compound; symmetry; case; method; remark; result; measured
Ni2Pd4Co3In3; P3m1; -; PBEsol; -; cell volume per atom 14.2 Å3/atom; -
Ni4Ru3Al; Pmmm; -; PBEsol; -; cell volume per atom 11.9 Å3/atom; -
ordered Sn0.2Ge0.8Se; C2/m; -0.5% axial strain in the [100] direction; r2SCAN; -; calculated band gap 0.00 eV; -
tantala; Pmmn; -1% axial strain in the [100] direction; HSE06; -; calculated band gap 3.63 eV; unstrained Ta2O5 (phase not stated): band gap = 4.1 eV (approximate value)
Zr2W2N3; C2/m; -1.6% axial strain in the [100] direction; HISS; -; cell volume per atom 12.0 Å3/atom; -
copper(I) oxide; Fm-3m; -; PBEsol; -; cell volume per atom 10.9 Å3/atom; Cu2O (Pn-3m): volume = 12.96 Å³/atom (diffraction)
wurtzite mercury selenide; -; -; r2SCAN; -; "C44 11.21 GPa; ν (Hill average) 0.377; longitudinal acoustic velocity (polycrystalline average) 2.935 km s⁻¹; aggregate shear-wave velocity V_S 1.304 km s⁻¹; Θ_D (elastic) 141.5 K"; HgSe (F-43m): Poisson's ratio = 0.361 (isotropic average of measured elastic constants), Debye temperature = 151 K
Mo3VS8; Pmm2; -; r²SCAN+rVV10; -; formation energy per atom -1.07 eV atom⁻¹; -
Rb2TaSBr5; I4mm; -; PET-OMAD-S (machine-learned potential); without LO-TO splitting; ω_max(Γ) 461 1/cm; -
RuPtCuAl; F-43m; -; rVV10; without LO-TO splitting; ω_max(Γ) 233 1/cm; -
Hf2Mn; I4/mmm; -; PET-OMat-S (machine-learned potential); -; lowest optical phonon frequency at Γ (imaginary shown as negative) 82.90 1/cm; -
Ti2PtAl3; P63/mmc; +1% (0001) biaxial strain; PBEsol; -; "cell parameter a 5.193 angstrom; lattice parameter c 8.011 angstrom; D_calc 6.598 g/cc; mean nearest-neighbour distance 2.637 angstrom; minimum first-shell distance around Pt 2.525 angstrom; d_max from Pt to its first coordination shell 2.525 angstrom"; -
ZrTiS4; P2/m; +3% biaxial strain in the (100) plane; M08-SO; -; calculated direct gap E_g,dir 3.899 eV; -
ordered In0.4Al0.6As0.8Sb0.2; Imm2; -; DD-r²SCANH; -; calculated band gap 1.50 eV; -
HfTaO4; P4/nmm; pressurized to 15 GPa; r2SCAN; -; volume change -4.566 %; -
UPS; I4/mmm; -; MACE-MPA-0 (machine-learned potential); -; lowest optical phonon frequency at Γ (imaginary shown as negative) 80.21 1/cm; -
carbon disulfide; Pnma; pressurized to 2 GPa; vdW-DF3-opt2; without LO-TO splitting; ω_max(Γ) 1521 1/cm; CS2 (Cmce) at ambient pressure: highest zone-centre phonon = 1530 cm⁻¹ (ATR infrared)
MgPtGa; P-6m2; -; PBEsol; -; "reflectivity at 589 nm 56.80 %; optical constant n at 589 nm 3.516; optical extinction coefficient at a wavelength of 589 nm 3.487; optical extinction coefficient at a wavelength of 193 nm 1.924"; -
ordered PtSn0.5Si0.5; P21/m; -; PBEsol; -; Sn-site bond length averaged over the 8 nearest neighbours 2.959 angstrom; -
HfPdCo; I4mm; -; PBEsol; -; magnetization M 0.30 Bohr magnetons per atom; -
NaBaLaBr6; P3; -; MACE-MPA-0 (machine-learned potential); -; "C44 16.90 GPa; ν (Hill average) 0.303; longitudinal acoustic velocity (polycrystalline average) 3.125 km s⁻¹; aggregate shear-wave velocity V_S 1.662 km s⁻¹; Θ_D (elastic) 175.4 K"; -
MgAlInSiO6; R3; -; r2SCAN; -; calculated band gap 4.32 eV; -
CoPt4; I4/mmm; -0.8% (001) biaxial strain; MACE-MPA-0 (machine-learned potential); -; cell volume per atom 14.8 Å3/atom; -
stannite copper zinc germanium sulfide; I-42m; +3% axial strain in the [001] direction; HSE06; -; "calculated direct gap E_g,dir 1.783 eV; median photon energy of the optical transitions 6.880 eV; strain energy 2.958 meV per atom; tension-positive uniaxial stress 1.897 GPa"; unstrained Cu2ZnGeS4 (stannite, I-42m): band gap = 2.25 eV (300 K, direct)
tungsten disilicide; Pnma; -1.6% (001) biaxial strain; HSE06; -; cell volume per atom 13.7 Å3/atom; unstrained WSi2 (I4/mmm): volume = 13.48 Å³/atom (diffraction)
PtIrGeSi; Pm; -; SevenNet-0 (machine-learned potential); -; cell volume per atom 15.8 Å3/atom; -
ordered Co2HfSi1.5Ge0.5; Amm2; -; HSE06; -; calculated band gap 0.00 eV; -
nickel disulfide; P63mc; -1.2% axial strain in the [11-20] direction; r²SCAN+D3(BJ); -; "cell parameter a 3.322 angstrom; lattice parameter c 10.15 angstrom; D_calc 4.236 g/cc; mean nearest-neighbour distance 2.239 angstrom; minimum first-shell distance around S 2.238 angstrom; d_max from S to its first coordination shell 2.249 angstrom"; unstrained NiS2 (Pa-3): density = 4.39 g/cm³
B4N2PSb; Cm; -; RPA@r²SCAN; -; formation energy per atom 0.05 eV atom⁻¹; -
Zr2Pt6B; Fm-3m; at the lattice parameters of V2Pt6B; WC; -; near-Fermi-level density of states (DOS, window half-width ≈ 0.2 eV) 1.111 states/eV per atom; -
RbKOsO2F4; Cm; -; SevenNet-l3i5 (machine-learned potential); -; cell volume per atom 16.4 Å3/atom; -
PbMoF6; I4/m; -; OFR2; -; magnetization M 0.25 Bohr magnetons per atom; -